First-principles data

compound; symmetry; case; experiment; theory; remark; magnetic moment [μB/atom]
L12 TiCo3; Pm-3m; -; -; r2SCAN; doubtful; 0.69
MgCo3V4O12; Im-3; -; -; r2SCAN; -; 0.65
orthorhombic MnCoGe; -; -; saturation moment per atom = 1.287 μB (orthorhombic TiNiSi-type, literature measurement); PBEsol; -; 1.21
Sr2YCo3O8; I4/mcm; -; -; PBE+U; -; 0.00
CrPt3; Pmmn; -; CrPt3 (Pm-3m): net moment = 0.63 μB/atom (from the magnetisation, on an annealed alloy); PBEsol; not the ground state; 0.50
Mn2Co21B6; Fm-3m; at 6 GPa; -; PBEsol; -; 0.80
LaMnSbO6; P312; -1% biaxial strain in the (0001) plane; -; PBEsol; -; 0.33
ScVO3; Pnma; -0.5% uniaxial strain along [010]; -; PBEsol; -; 0.40
Cr2FeGaN; P4/mmm; +1.2% biaxial strain in the (001) plane; -; rMS-RPBEl; -; 0.77
VSe; P63/mmc; -1% biaxial strain in the (0001) plane; -; r2SCAN; not the ground state; 1.50
Y6IrO12; R-3; +4.5% uniaxial strain along [0001]; -; PBEsol; -; 0.16
MnRh2In; P4/mmm; +1% biaxial strain in the (001) plane; -; r2SCAN; -; 1.17
HfFe6Ge6; P6/mmm; -; -; BLYP; -; 0.73
Ta2WFe; P4/mmm; spins ferromagnetic; -; r²SCAN-L; -; 0.19
Ba2LaRuO6; R-3; -; -; r²SCAN0; -; 0.30
Mn2FePb3; Cmmm; -; -; HSE06; -; 1.80